Simulation summary

8H-SiC by GFN1-xTB (tight binding) → volume 11.3 Å³/atom; vs experiment: volume 10.34 Å³/atom (8-layer polytype, diffraction)
triclinic PtNa2I2Br4 (space group P-1) by HSE06+D3(BJ) → volume 28.8 Å³/atom
orthorhombic InAlGa2As4 (indium aluminum gallium arsenide) (space group Amm2) by r²SCAN → volume 24.2 Å³/atom
cubic Ca-Ag-In compound CaAg2In (space group Fm-3m) by PET-OMAD-S (machine-learned potential) → volume 20.7 Å³/atom
monoclinic CsRbK2I4 (cesium rubidium potassium iodide) (space group P2/m) by WC → volume 46.3 Å³/atom
tetragonal Hf-Co compound Hf2Co (space group I4/mcm) by PBEsol → volume 17.3 Å³/atom
rhombohedral Cr-Al-Ga compound CrAl3Ga (space group R-3m) by SevenNet-0 (machine-learned potential) → volume 17.8 Å³/atom
Sc4SnC2Se (space group P-6m2) by optPBE-vdW → volume 17.6 Å³/atom
rhombohedral RuLaSrBaO6 (space group R3) by GAM (remark: not the ground state) → volume 15.9 Å³/atom
Ca4TaNbN6 (space group C2) by optB88-vdW → volume 13.0 Å³/atom
monoclinic LuNbSe4 (lutetium niobium selenide) (space group C2/c) by r²SCAN → volume 24.2 Å³/atom
Mg2Cd3Te5 (space group R-3m) by PET-MAD-S 1.6 (machine-learned potential) → volume 27.6 Å³/atom
FeScF6 (space group R-3) by r²SCAN (remark: doubtful: two programs disagree under PBEsol) → volume 14.0 Å³/atom
tetragonal Ag-In-Sn compound AgInSn2 (space group P4/mmm) by r2SCAN+rVV10+SOC → volume 23.8 Å³/atom
half-Heusler SnPdHf, under 0.5 GPa by BEEF-vdW → volume 21.6 Å³/atom; vs experiment: SnPdHf (F-43m) at ambient pressure: volume 20.83 Å³/atom (diffraction)
cubic Hf3VC4 (hafnium vanadium carbide) (space group Pm-3m) by LAK → volume 11.9 Å³/atom
cubic Li-Ta-Ir-Al compound LiTaIrAl (space group F-43m), under 8 GPa by r²SCAN → volume 13.8 Å³/atom
rhombohedral Zn3CaSeTe3 (space group R3m), biaxially strained by +0.8% in the (0001) plane by MACE-MPA-0 (machine-learned potential) → volume 31.8 Å³/atom
hexagonal Rh (space group P63/mmc), biaxially strained by +1% in the (0001) plane by MEAM (force field) → volume 13.9 Å³/atom; vs experiment: unstrained Rh (Fm-3m): volume 13.75 Å³/atom (diffraction)
LuNi2Si2 (space group I4/mmm), -1% uniaxial strain along [100] by PBEsol → volume 14.0 Å³/atom
monoclinic Zn3AsBr2Cl (space group Pm) by PET-OMAD-S (machine-learned potential) → volume 26.8 Å³/atom
triclinic NaLiNi2O4 (sodium lithium nickel oxide) (space group P-1) by HSE06 → volume 9.1 Å³/atom
tetragonal SnGe2Si5 (space group P-42m), under uniaxial strain of -1% in the [001] direction by PET-OMAD-S (machine-learned potential) → volume 22.1 Å³/atom
NaAlZrO4 (space group I-4) by MACE-MPA-0 (machine-learned potential) → volume 17.2 Å³/atom
monoclinic GaInB3P5 (space group Cm) by r²SCAN → volume 15.5 Å³/atom
tetragonal Cs2MgH4 (cesium magnesium hydride) (space group I4/mmm), biaxially strained by +2.4% in the (100) plane by r²SCAN → volume 20.2 Å³/atom; vs experiment: unstrained Cs2MgH4 (Pnma): volume 23.59 Å³/atom (diffraction)
cubic Sc3BSn (space group Pm-3m) by LDA → volume 18.8 Å³/atom; vs experiment: volume 19.10 Å³/atom (diffraction)
LaSc2Zn (space group P4/mmm) by r2SCAN+D3(BJ)-ATM → volume 24.3 Å³/atom
orthorhombic Zr4N (zirconium nitride) (space group Cmmm) by HSE06 → volume 19.5 Å³/atom
trigonal AlGaAsSb (space group P3m1), under 4 GPa by r²SCAN → volume 24.4 Å³/atom
orthorhombic Sb2S3, under uniaxial strain of -1% in the [001] direction by HSE06+D3 → volume 24.5 Å³/atom; vs experiment: unstrained Sb2S3 (Pnma): volume 24.41 Å³/atom (diffraction)
hexagonal BiTeF (space group P63mc), biaxially strained by +1% in the (0001) plane by PET-MAD-S 1.6 (machine-learned potential) → volume 28.3 Å³/atom